zinc-blende indium(III) antimonide | DFT (PBEsol) | lattice constant a 6.522 Å | density 5.665 g/cm³ | mean distance to the nearest neighbour 2.824 Å | mean distance from In to its 4 nearest neighbours 2.824 Å [experimental value: a = 6.47 Å (single crystal, 300 K), density 5.78 g/cm³ (300 K)]
ZrVC2 (space group P4/mmm, no. 123) | DFT (PBEsol) | lattice constant a 3.145 Å | lattice constant c 4.377 Å | density 6.376 g/cm³ | mean distance to the nearest neighbour 2.189 Å
rock-salt SnAs (space group Fm-3m), at 3 GPa | DFT (PBEsol) | lattice constant a 5.641 Å | density 7.164 g/cm³ | mean distance to the nearest neighbour 2.821 Å | shortest distance from Sn to its first shell of neighbours 2.821 Å | longest distance from Sn to its first shell of neighbours 2.821 Å | change in volume -3.680 % [experimental value: SnAs (NaCl type (B1), Fm-3m) at ambient pressure: a = 5.69 Å]
α-beryllium sulphate | DFT (PBEsol) | lattice constant a 4.528 Å | lattice constant c 6.931 Å | density 2.456 g/cm³ | mean distance to the nearest neighbour 1.505 Å | shortest distance from O to its first shell of neighbours 1.481 Å | longest distance from O to its first shell of neighbours 1.623 Å [experimental value: a = 4.493, c = 6.894 Å (tetragonal), density 2.44 g/cm³ (298 K)]
rock-salt calcium sulphide | DFT (PBEsol) | lattice constant a 5.639 Å | density 2.673 g/cm³ | mean distance to the nearest neighbour 2.819 Å | mean distance from S to its 6 nearest neighbours 2.819 Å [experimental value: a = 5.689 Å (rock salt, 298 K, X-ray diffraction), density 2.58 g/cm³ (oldhamite, cubic)]
alpha-MgH2 (space group P42/mnm), at 2.5 GPa | DFT (PBEsol) | lattice constant a 4.390 Å | lattice constant c 2.981 Å | density 1.522 g/cm³ | mean distance to the nearest neighbour 1.891 Å | shortest distance from Mg to its first shell of neighbours 1.891 Å | longest distance from Mg to its first shell of neighbours 1.922 Å [experimental value: MgH2 (P42/mnm) at ambient pressure: density 1.45 g/cm³; MgH2 (rutile, P42/mnm) at ambient pressure: a = 4.518, c = 3.021 Å (powder, synchrotron XRD)]
Cr3Si-type Nb3Sb | DFT (PBEsol) | lattice constant a 5.237 Å | density 9.261 g/cm³ | mean distance to the nearest neighbour 2.696 Å [experimental value: a = 5.26 Å (A15), density 9.126 g/cm³ (β-W)]
hexagonal titanium diboride, ε_biax = -1% in the (0001) plane | DFT (PBEsol) | lattice constant a 2.987 Å | lattice constant c 3.200 Å | density 4.666 g/cm³ | mean distance to the nearest neighbour 1.934 Å | shortest distance from B to its first shell of neighbours 1.725 Å | longest distance from B to its first shell of neighbours 1.725 Å [experimental value: unstrained TiB2 (P6/mmm): density 4.5 g/cm³ (whisker); unstrained TiB2 (hexagonal, P6/mmm): a = 3.03, c = 3.22 Å]
wurtzite InN (space group P63mc), +3% biaxial strain in the (0001) plane | DFT (PBEsol) | lattice constant a 3.637 Å | lattice constant c 5.561 Å | density 6.716 g/cm³ | mean distance to the nearest neighbour 2.175 Å | shortest distance from In to its first shell of neighbours 2.175 Å | longest distance from In to its first shell of neighbours 2.185 Å [experimental value: unstrained InN (P63mc): density 6.81 g/cm³ (298 K); unstrained InN (wurtzite, P63mc): a = 3.545, c = 5.703 Å (298 K)]
TiTaCu2 (space group P-6m2) | r2SCAN meta-GGA | lattice constant a 2.744 Å | lattice constant c 9.067 Å | density 9.995 g/cm³ | mean distance to the nearest neighbour 2.744 Å
osmium (Os) (space group P63/mmc, no. 194), external pressure of 3 GPa | DFT (PBEsol) | lattice constant a 2.721 Å | lattice constant c 4.300 Å | density 22.92 g/cm³ | mean distance to the nearest neighbour 2.663 Å | shortest distance from Os to its first shell of neighbours 2.663 Å | longest distance from Os to its first shell of neighbours 2.721 Å [experimental value: Os (P63/mmc) at ambient pressure: density 22.61 g/cm³ (wrought metal); Os (hexagonal, P63/mmc) at ambient pressure: a = 2.74 Å]
YB2C2 (space group P4/mbm, no. 127) | DFT (PBEsol) | lattice constant a 5.330 Å | lattice constant c 3.509 Å | density 4.482 g/cm³ | mean distance to the nearest neighbour 1.746 Å [experimental value: a = 5.351, c = 3.561 Å (powder X-ray diffraction)]
B20 cobalt monosilicide, external pressure of 4.5 GPa | DFT (PBEsol) | lattice constant a 4.360 Å | density 6.972 g/cm³ | mean distance to the nearest neighbour 2.286 Å | shortest distance from Co to its first shell of neighbours 2.286 Å | longest distance from Co to its first shell of neighbours 2.683 Å | change in volume -1.762 % [experimental value: CoSi (FeSi type (B20), P213) at ambient pressure: a = 4.447 Å (X-ray diffraction); CoSi (FeSi type, P213) at ambient pressure: density 6.592 g/cm³ (X-ray)]
potassium lanthanum sulfide (KLaS2) (space group R-3m, no. 166) | DFT (PBEsol) | lattice constant a 4.242 Å | lattice constant c 21.70 Å | density 3.567 g/cm³ | mean distance to the nearest neighbour 2.966 Å [experimental value: a = 4.264 Å (α-NaFeO2 type, X-ray diffraction)]
IrCu (space group P-6m2, no. 187) | DFT (PBEsol) | lattice constant a 2.653 Å | lattice constant c 4.270 Å | density 16.32 g/cm³ | mean distance to the nearest neighbour 2.627 Å
AlB2-type HfB2 (space group P6/mmm), at 2.5 GPa | DFT (PBEsol) | lattice constant a 3.119 Å | lattice constant c 3.433 Å | density 11.49 g/cm³ | mean distance to the nearest neighbour 2.030 Å | shortest distance from Hf to its first shell of neighbours 2.488 Å | longest distance from Hf to its first shell of neighbours 2.488 Å [experimental value: HfB2 (AlB2 type, P6/mmm) at ambient pressure: density 11.2 g/cm³ (X-ray density); HfB2 (P6/mmm) at ambient pressure: a = 3.142, c = 3.476 Å]
hexagonal magnesium diboride | DFT (PBEsol) | lattice constant a 3.061 Å | lattice constant c 3.505 Å | density 2.681 g/cm³ | mean distance to the nearest neighbour 2.008 Å [experimental value: a = 3.085, c = 3.523 Å (polycrystal, XRD Rietveld refinement), density 2.63 g/cm³ (X-ray density)]
AlB2-type TaB2 (space group P6/mmm) | DFT (PBEsol) | lattice constant a 3.085 Å | lattice constant c 3.286 Å | density 12.42 g/cm³ | mean distance to the nearest neighbour 1.995 Å | shortest distance from Ta to its first shell of neighbours 2.423 Å | longest distance from Ta to its first shell of neighbours 2.423 Å [experimental value: a = 3.09, c = 3.24 Å (C32), density 12.58 g/cm³]
cadmium(II) chloride (CdCl2) (space group R-3m, no. 166), ε_biax = +2.4% in the (0001) plane | PBE+D3(BJ) | lattice constant a 3.940 Å | lattice constant c 17.02 Å | density 3.990 g/cm³ | mean distance to the nearest neighbour 2.666 Å | shortest distance from Cd to its first shell of neighbours 2.666 Å | longest distance from Cd to its first shell of neighbours 2.666 Å [experimental value: unstrained CdCl2 (CdCl2 type, R-3m): a = 3.85, c = 17.46 Å; unstrained CdCl2 (R-3m): density 4.05 g/cm³ (298 K)]
kotulskite (palladium monotelluride), uniaxially strained by -1.2% along [0001] | DFT (PBEsol) | lattice constant a 4.175 Å | lattice constant c 5.546 Å | density 9.283 g/cm³ | mean distance to the nearest neighbour 2.777 Å | shortest distance from Te to its first shell of neighbours 2.781 Å | longest distance from Te to its first shell of neighbours 2.781 Å [experimental value: unstrained PdTe (NiAs type, P63/mmc): a = 4.13, c = 5.66 Å; unstrained PdTe (kotulskite, nickeline type, P63/mmc): density 9.18 g/cm³]
B2PSb (space group P-4m2, no. 115) | DFT (PBEsol) | lattice constant a 3.432 Å | lattice constant c 4.920 Å | density 4.996 g/cm³ | mean distance to the nearest neighbour 2.065 Å | shortest distance from Sb to its first shell of neighbours 2.217 Å | longest distance from Sb to its first shell of neighbours 2.217 Å
cubic calcium fluoride | r2SCAN meta-GGA | lattice constant a 5.451 Å | density 3.201 g/cm³ | mean distance to the nearest neighbour 2.360 Å [experimental value: a = 5.464 Å (cubic), density 3.181 g/cm³ (fluorite, 293 K, X-ray density)]
WVC2 (space group Pmm2, no. 25) | DFT (PBEsol) | lattice constant a 2.757 Å | lattice constant b 2.852 Å | lattice constant c 4.924 Å | density 11.10 g/cm³ | mean distance to the nearest neighbour 2.135 Å
niobium iron antimonide (NbFeSb) (space group F-43m, no. 216) | DFT (PBEsol) | lattice constant a 5.888 Å | density 8.804 g/cm³ | mean distance to the nearest neighbour 2.549 Å [experimental value: a = 5.95 Å (half-Heusler, ceramic)]
Pt2Si (space group I4/mmm), at 7.5 GPa | r2SCAN meta-GGA | lattice constant a 3.915 Å | lattice constant c 5.873 Å | density 15.43 g/cm³ | mean distance to the nearest neighbour 2.447 Å | shortest distance from Si to its first shell of neighbours 2.447 Å | longest distance from Si to its first shell of neighbours 2.447 Å [experimental value: Pt2Si (I4/mmm) at ambient pressure: density 16.268 g/cm³ (X-ray); Pt2Si (I4/mmm) at ambient pressure: a = 3.948, c = 5.963 Å (diffraction)]
B2 TiRu (space group Pm-3m, no. 221) | DFT (PBEsol) | lattice constant a 3.045 Å | density 8.764 g/cm³ | mean distance to the nearest neighbour 2.637 Å [experimental value: a = 3.06 Å]
zinc(II) selenide (ZnSe) (space group Cmc21, no. 36) | DFT (PBEsol) | lattice constant a 3.981 Å | lattice constant b 6.891 Å | lattice constant c 6.539 Å | density 5.345 g/cm³ | mean distance to the nearest neighbour 2.441 Å | mean distance from Zn to its 4 nearest neighbours 2.442 Å [experimental value: ZnSe (cubic, F-43m): density 5.26 g/cm³]
cubic perovskite CsCaF3 (space group Pm-3m), at 2 GPa | DFT (PBEsol) | lattice constant a 4.445 Å | density 4.348 g/cm³ | mean distance to the nearest neighbour 2.407 Å | shortest distance from Ca to its first shell of neighbours 2.223 Å | longest distance from Ca to its first shell of neighbours 2.223 Å | change in volume -3.381 % [experimental value: CsCaF3 (Pm-3m) at ambient pressure: a = 4.526 Å]
Ge2SiC (space group P-4m2, no. 115), ε_biax = +3% in the (001) plane | r2SCAN meta-GGA | lattice constant a 3.677 Å | lattice constant c 5.050 Å | density 4.508 g/cm³ | mean distance to the nearest neighbour 2.183 Å | shortest distance from Ge to its first shell of neighbours 2.130 Å | longest distance from Ge to its first shell of neighbours 2.341 Å
zinc-blende CdS (space group F-43m), +2% biaxial strain in the (111) plane | DFT (PBEsol) | lattice constant a 5.878 Å | density 4.730 g/cm³ | mean distance to the nearest neighbour 2.536 Å | shortest distance from Cd to its first shell of neighbours 2.536 Å | longest distance from Cd to its first shell of neighbours 2.549 Å | strain normal to the (111) plane -1.817 % [experimental value: unstrained CdS (cubic, F-43m): density 4.82 g/cm³; unstrained CdS (zincblende, F-43m): a = 5.811 Å (300 K)]
rock-salt CsF (space group Fm-3m), at 4 GPa | r2SCAN meta-GGA | lattice constant a 5.791 Å | density 5.196 g/cm³ | mean distance to the nearest neighbour 2.895 Å | shortest distance from F to its first shell of neighbours 2.895 Å | longest distance from F to its first shell of neighbours 2.895 Å | change in volume -10.74 % [experimental value: CsF (Fm-3m) at ambient pressure: density 4.65 g/cm³; CsF (rock-salt, Fm-3m) at ambient pressure: a = 6 Å]
zinc-blende gallium(III) arsenide (space group F-43m, no. 216), external pressure of 1 GPa | DFT (PBEsol) | lattice constant a 5.664 Å | density 5.287 g/cm³ | mean distance to the nearest neighbour 2.453 Å | shortest distance from Ga to its first shell of neighbours 2.453 Å | longest distance from Ga to its first shell of neighbours 2.453 Å | change in volume -1.337 % [experimental value: GaAs (F-43m) at ambient pressure: density 5.32 g/cm³ (semi-insulating); GaAs (zincblende, F-43m) at ambient pressure: a = 5.654 Å]